Computed values

crystal  space group  case  lab value  functional  remark  result
NbMo$_{3}$CN$_{3}$  P3m1  -  -  LAK  doubtful: it includes the strain energy of another functional's geometry  formation energy -0.46 eV/atom
Ag8Li  P-3m1  -  -  SG4  -  mean atomic volume 16.5 Å3/atom
niobium disulphide  P6$_{3}$/mmc  -2% uniaxial deformation along [11-20]  -  r2SCAN+D3(BJ)  -  mean atomic volume 18.9 Å3/atom
cubic potassium cadmium fluoride  Pm-3m  -  -  r2SCAN  -  median photon energy hν for optical transitions 14.20 eV
CoInAlSe$_{4}$  I-4  -  -  SevenNet-0 (machine-learned potential)  -  VRH shear modulus G 15.27 GPa; Hill Young's modulus E$_{H}$ 38.61 GPa; elastic stiffness c11 42.34 GPa; elastic stiffness c12 20.24 GPa; elastic stiffness c13 20.39 GPa; elastic stiffness c33 39.45 GPa
Cd$_{2}$Hg$_{3}$S$_{2}$Se$_{3}$  Cm  -  -  mBJ  -  calculated smallest valence-to-conduction band gap at the same k-point 0.871 eV
ZrPtNi$_{3}$Pd  R3m  -  -  HSE06  -  average DOS within approximately ±0.4 eV of the Fermi level 0.535 states/eV per atom
AuSn$_{4}$InSb$_{4}$  P2  -1% uniaxial deformation along [001]  -  HSE06  -  calculated band gap E$_{g}$ 0.00 eV
Sc3Y2Ga2N7  R3m  -1.2% biaxial strain in the (0001) plane  -  PBEsol  -  mean atomic volume 11.3 Å3/atom
CrCo$_{3}$S$_{4}$  P-43m  (001)-plane biaxial strain: +2%  -  optB88-vdW  -  energy difference ΔE with respect to the unstrained lattice 5.757 meV per atom; average in-plane stress (tensile positive) 2.617 GPa
CaRh$_{3}$Ge$_{2}$  P6/mmm  -3% uniaxial deformation along [0001]  -  OFR2  -  mean atomic volume 16.7 Å3/atom
BN  F-43m  +2% biaxial strain in the (111) plane, other dimensions held  BN (hexagonal (layered), P63/mmc): smallest direct gap = 6.42 eV (film, 300 K, photocurrent excitation spectroscopy)  GW (G0W0 from PBE)  -  calculated smallest valence-to-conduction band gap at the same k-point 10.59 eV
BaFeRhO$_{6}$  P312  3 GPa  -  PBEsol  doubtful  ΔV/V -3.067 %
TaCoS$_{5}$  Cmcm  -  -  HSE06  -  calculated band gap E$_{g}$ 0.00 eV
SrAu$_{3}$  R-3m  -  -  PBEsol  -  average DOS within approximately ±0.2 eV of the Fermi level 0.329 states/eV per atom; average Fermi velocity 7.808 10⁵ m/s
UIrSi  Pnma  (001)-plane biaxial strain: +1.5%  -  EV93  -  net magnetization 0.46 μ_B/atom
CoPd$_{2}$Ni$_{6}$  C2/m  -  -  PBEsol  -  average DOS within approximately ±0.2 eV of the Fermi level 1.409 states/eV per atom; spin polarization near the Fermi level -77.09 %; maximum atom-resolved spin moment 1.863 μB
MgPtPd$_{2}$  P4/mmm  -  -  PBEsol  -  elastic stiffness c13 151.8 GPa; elastic stiffness c33 221.0 GPa; elastic stiffness c44 91.45 GPa; ν$_{H}$ 0.341; polycrystalline longitudinal sound velocity 4.570 km s⁻¹; transverse elastic wave velocity in the polycrystal 2.242 km s⁻¹
Lu$_{2}$SnTe  I-42d  -  -  r2SCAN  -  crystal density 6.270 g cm⁻³; mean nearest-neighbor separation 2.922 Å; lattice parameter a 6.689 Å; lattice parameter c 14.12 Å; avg. NN distance at the Lu site (4 neighbors) 2.952 Å
In2Ge  Fm-3m  -  -  PBEsol  -  softest optical mode frequency at q = 0 (negative if unstable) 100.2 1/cm
ZrVSi$_{2}$O$_{7}$  C2  ferromagnetic order  -  HSE06  -  maximum atom-resolved spin moment 2.664 μB
Be$_{2}$SnPbSb$_{4}$  I-4  -  -  PBEsol  -  mean atomic volume 28.2 Å3/atom
Ti4RuFe3  I4/mmm  at 4 GPa  -  MACE-MPA-0 (machine-learned potential)  -  mean atomic volume 13.1 Å3/atom
Fr$_{2}$NiH$_{4}$  I4/mmm  -  -  HSE06  -  calculated smallest valence-to-conduction band gap at the same k-point 2.665 eV; median photon energy hν for optical transitions 9.068 eV